First-principles data

With r²SCAN, we obtain for the (111) surface plane of Ca3YZn4 (space group P4/mmm) a work function of 3.09 eV.
With r²SCAN, we obtain for Ba2O18Ru7 (space group P-1) a shear modulus of 71 GPa and a Young's modulus of 180 GPa.
With r²SCAN, we obtain for O6RbScSe2 (space group R-3) a net magnetic moment of 0.00 μB per atom.
Calculations on O8Sr2V3 (space group C2/m) with r²SCAN+U yield a bulk modulus of 118 GPa.
Calculations on Cr2Cu5O10 (space group P-1) with r²SCAN+U yield a volume of 11.8 Å³ per atom.
Calculations on samarium nitride (space group Fm-3m) with r²SCAN yield a volume of 16.2 Å³ per atom. As measured, it has a volume of 16.08 Å³/atom (diffraction).
Calculations on As2MgO4 (space group P42/mbc) with r²SCAN yield a bulk modulus of 63 GPa.
With r²SCAN, we obtain for MgO4PtZn (space group P4122) (temperature: 300) a lattice thermal conductivity along c at 300 K by the Boltzmann equation in r2SCAN of 32.57 W/(m K).
With HSE06, we obtain for Al3O7P (space group R3m) (remark: with a line 74% as strong at 355 cm⁻¹) a strongest Raman line between 150 and 450 cm⁻¹ in HSE06 of 442 cm⁻¹.
With r²SCAN+U, we obtain for orthorhombic nickel arsenate a free path beyond which half of the heat is carried at 300 K by the Boltzmann equation in r2SCAN+U of 80.2 nm and a share of the heat-carrying phonons' scattering that is by four-phonon collisions at 300 K by the Boltzmann equation in r2SCAN+U of 3.0 %.
With r²SCAN, we obtain for the (10-14) surface plane of ilmenite cadmium titanate a surface energy of 0.92 J/m².
Calculations on wurtzite-stannite copper cadmium germanium sulfide (space group Pmn21) with r²SCAN+rVV10 yield a largest acousto-optic figure of merit for longitudinal sound of 28.83 10⁻¹⁵ s³/kg, a largest Brillouin figure n⁷p²/ρv of 110 10⁻⁹ m² s/kg, a change of the mean refractive index with pressure of -8.40 10⁻³ per GPa and a largest stress-optic coefficient of 37.25 per TPa.
With HSE06, we obtain for BaThN2 (space group P63/mmc) a computed band gap of 1.24 eV.
Calculations on Cs3NbO4 (space group Imm2) with HSE06 yield a formation energy of -2.19 eV per atom.
Calculations on MgIn2SnN4 (space group I-42m) with r²SCAN yield a net magnetic moment of 0.00 μB per atom.
Calculations on CaGePt (space group Pnma) with r²SCAN yield a depth of absorption at 30.4 nm by TDDFT of 16.0 nm, a depth of absorption at 58.4 nm by TDDFT of 17.9 nm, a reflectance at 30.4 nm by TDDFT of 1.45 % and a reflectance at 58.4 nm by TDDFT of 2.6 %.
Calculations on CaLa2O12Sr2Ti3 (space group P1) with r²SCAN yield a lattice thermal conductivity along a at 300 K by the Boltzmann equation in r2SCAN of 1.38 W/(m K), a lattice thermal conductivity along b at 300 K by the Boltzmann equation in r2SCAN of 1.45 W/(m K), a lattice thermal conductivity along c at 300 K by the Boltzmann equation in r2SCAN of 1.48 W/(m K), a free path beyond which half of the heat is carried at 300 K by the Boltzmann equation in r2SCAN of 7.7 nm, a mean lattice thermal conductivity with one isotope of each element at 300 K by the Boltzmann equation in r2SCAN of 1.44 W/(m K) and a share of the heat-carrying phonons' scattering that is by four-phonon collisions at 300 K by the Boltzmann equation in r2SCAN of 15.9 %.
With r²SCAN, we obtain for Hf3O12Sc4 (space group P-1) a net magnetic moment of 0.00 μB per atom.
With r²SCAN, we obtain for the (0001) surface of Mg2ZnP2 (space group P3m1) a surface energy of 0.71 J/m².
Calculations on the (010) surface plane of BiCsHg3 (space group Cmcm) with r²SCAN+rVV10 yield a surface energy of 0.40 J/m².
With strained cells' levels (r²SCAN, without spin-orbit coupling), we obtain for Li2S3Sn (space group Cc) a holes' deformation potential of 1.8 eV.
With r²SCAN, we obtain for BCuNi2 (space group Cmcm) a density of 8.45 g/cm³, an energy above competing phases of 85 meV/atom, a cohesive energy of 4.98 eV/atom and a states at Fermi level of 0.48 per eV per atom.
With vdW-DF3-opt2, we obtain for Ga2Mg2S5 (space group P-3m1) a volume of 20.1 Å³ per atom.
Calculations on AlO9V3 (space group C2/c) with r²SCAN+rVV10 yield a net magnetic moment of 0.00 μB per atom.